Computed values

Crystal, Space group, Functional, Formation energy from the elements [eV atom⁻¹], expt.
orthorhombic platinum monogermanide, C2221, r²SCAN, -0.44, PtGe (Pnma): formation enthalpy -90.79 kJ/mol (direct synthesis calorimetry)
monoclinic Bi2MgO4, P21/c, r2SCAN+rVV10, -1.81, -
hexagonal yttrium disilicide, -, LDA, -0.62, -
VRuSi, Pnma, r²SCAN, -0.56, -
Pd7Al12, P3m1, r²SCAN, -0.70, -
cubic Na3Al2V3O12, Ia-3d, GGA-PBEsol, -2.54, -
rhombohedral Pt2CuAg, R-3m, r2SCAN+rVV10, -0.13, -
monoclinic Zn2ScTe4, C2/m, r2SCAN+rVV10, -0.72, -
monoclinic potassium heptafluoroniobate(V), P21/c, r²SCAN, -3.38, -
AgBi11In20O48, C2, r2SCANh, -1.46, -
tetragonal WReO6, P4/mmm, r²SCAN, -2.01, -
rhombohedral Mg2Hf3N2, R-3m, r²SCAN, -1.07, -
rhombohedral cadmium indium selenide, R-3m, HSE06+D3, -0.63, -
I-Cu2WS4, I-42m, rev-vdW-DF2, -0.47, -
tetragonal In3GaSe4S2, I41/amd, r2SCAN+rVV10, -0.68, -
spinel magnesium indium selenide, -, r2SCAN+rVV10, -0.91, -
cubic Ga3Al5N8, I-43m, r²SCAN, -1.25, -
Bi3O4F, I23, GGA-PBEsol, -1.46, -
monoclinic Cs12O3Te2, Pm, r²SCAN, -1.04, -
trigonal Ni3InSn4Sb, P3m1, r²SCAN, -0.14, -
Li2ZnSiSe2S2, Pmn21, r²SCAN, -1.08, -
LuAl23B48, P-62m, r²SCAN, -0.07, -
monoclinic MgInAlAs2Te, Cc, r2SCAN+rVV10, -0.60, -
tetragonal Y7InN7, P4/mmm, r²SCAN, -1.80, -